Calculated properties

PBEsol predicts that InSe (space group Pnnm) (remark: doubtful: it relaxed to a cell whose proportions differ from the given one's by over 8%) has an atomic volume of 25.5 Å3/atom. WC predicts that SrSnS2 (space group Pm) has an atomic volume of 25.7 Å3/atom. HSE06 gives Mn$_2$Fe (space group C2/c) (remark: without LO-TO splitting) a highest optical phonon frequency at Γ of 338 cm-1. AM05 gives YAgSeS (space group P3m1) a calculated band gap of 1.61 eV. As measured, CuBS2 (I-42d) has an optical gap of 3.61 eV (at an unstated temperature, by diffuse reflectance, on a powder). CAM-B3LYP gives chalcopyrite CuBS$_2$ a calculated band gap of 5.75 eV. PET-MAD-S 1.6 (machine-learned potential) predicts that Pb8S3Se4Te (space group R3m) has a C44 of 38.49 GPa, a ν$_{VRH}$ of 0.292, a v$_L$ (polycrystal) of 3.218 km/s, a transverse sound velocity v$_t$ of the polycrystalline aggregate of 1.744 km/s and a θ$_D$ from elastic constants of 188.3 K. PET-OMat-S (machine-learned potential) predicts that MgTeSe$_4$ (space group P2/c) has a lowest optical-branch frequency at the BZ center (negative for an imaginary mode) of 37.24 cm-1. r2SCAN predicts that BeCdGe2As4 (space group I-4) has a directionally averaged hole effective mass (harmonic mean) of 0.130 m₀, an isotropic shear modulus μ (Hill approximation) of 41.68 GPa, a Young's modulus (Voigt–Reuss–Hill average) of 104.0 GPa, a C11 of 107.5 GPa and a C12 of 48.61 GPa. PBEsol predicts that GaBP$_2$ (space group P3m1) has a C33 of 310.8 GPa, a C44 of 66.23 GPa, a ν$_{VRH}$ of 0.207, a theoretical Vickers hardness (H$_v$, empirical model) of 12.32 GPa, a v$_L$ (polycrystal) of 7.618 km/s and a transverse sound velocity v$_t$ of the polycrystalline aggregate of 4.633 km/s. HSE06 gives AgCo$_4$Sn (space group F$\bar{4}$3m) (remark: doubtful) a lowest optical-branch frequency at the BZ center (negative for an imaginary mode) of -286.6 cm-1. PET-OMat-S (machine-learned potential) predicts that Al$_3$Ga$_2$PAs$_4$ (space group Imm2) (remark: without LO-TO splitting) has a highest optical phonon frequency at Γ of 409 cm-1. Measurements on unstrained NbCo2Al (L2_1, Fm-3m) find a saturation moment per atom of 0.338 μB. r2SCAN+rVV10 gives L21 NbCo$_2$Al (+4.5% shear, axes [001] and [110]) a magnetic moment per atom of 0.50 μB/atom. LDA predicts that As$_4$SeS$_3$Br$_4$ (space group Cm) has a calculated band gap of 1.02 eV. PBEsol predicts that MgB2O4 (space group C2/c) has a B$_0$ of 155 GPa. HSE06 predicts that Cd$_4$HgS$_4$Te (space group Imm2) ((001) biaxial strain, ε = -2%) (remark: without LO-TO splitting) has a highest optical phonon frequency at Γ of 286 cm-1. HSE06 predicts that VFe$_4$AlSi$_2$ (space group R$\bar{3}$m) ((10$\bar{1}$0) biaxial strain, ε = -1.5%) has a cell length a of 3.909 Å, a cell length c of 18.86 Å, a calculated density of 7.222 g/cm3, a mean nearest-neighbour distance of 2.345 Å, a shortest V nearest-neighbour distance of 2.330 Å and a maximum first-shell V–neighbour separation r$_{max}$ of 2.390 Å. PBEsol predicts that ordered Sn$_{0.5}$Si$_{0.5}$O$_2$ (space group I$\bar{4}$) (pressurized to 5 GPa) (remark: without LO-TO splitting) has a highest optical phonon frequency at Γ of 920 cm-1. HSE06 predicts that SrF$_2$ (space group P$\bar{6}$2m) has a calculated band gap of 9.04 eV. As measured, CdSiP2 (I-42d) has a bulk modulus of 97 GPa (chalcopyrite). r2SCAN predicts that CdSiP2 (space group I-42d) has a B$_0$ of 84 GPa. TPSS gives FrAgHgS$_2$ (space group I$\bar{4}$m2) a formation enthalpy of -0.43 eV per atom. HSE06 gives SrO$_2$ (space group Cmcm) a calculated direct gap E$_g$,dir of 4.793 eV. r2SCAN predicts that Ta$_4$CoCuAl$_4$ (space group Amm2) has a formation enthalpy of -0.26 eV per atom. HSE06 gives Sr$_2$AuAs (space group R$\bar{3}$m) (in the Sr$_2$AuP lattice) a calculated direct gap E$_g$,dir of 0.829 eV. HSE12 predicts that Nb$_2$VRh (space group P4/mmm) has an electronic density of states near the Fermi level (within about 0.2 eV) of 0.555 states/eV per atom and a mean magnitude of the group velocity on the Fermi surface of 4.004 10⁵ m/s. HSE06 predicts that Sc$_3$RuAg$_2$ (space group P4/mmm) has an atomic volume of 18.9 Å3/atom. PBEsol predicts that Pb$_3$ZnSeTe$_3$ (space group Cm) has a formation enthalpy of -0.34 eV per atom. r2SCAN gives AuZnIn (space group F$\bar{4}$3m) an atomic volume of 20.8 Å3/atom. r2SCAN predicts that NaLiBe$_2$P$_2$ (space group P$\bar{3}$m1) has an electron effective mass of 0.43 m₀. r2SCAN predicts that YFe2Ga2C (space group P4/mmm) (remark: without LO-TO splitting) has a highest optical phonon frequency at Γ of 530 cm-1. HSE06 predicts that RhIn$_2$ (space group Cmc2$_1$) has an atomic volume of 22.0 Å3/atom. r2SCAN gives K$_2$NaInI$_4$ (space group P2/m) (uniaxial [010] strain of +1.5%, laterally clamped) an energy relative to the unstrained structure of 0.635 meV per atom and an applied uniaxial stress (σ > 0 for tension) of 0.318 GPa. r2SCANh+SOC gives ordered MgSe$_{0.75}$Te$_{0.25}$ (space group Cm) a calculated band gap of 3.03 eV.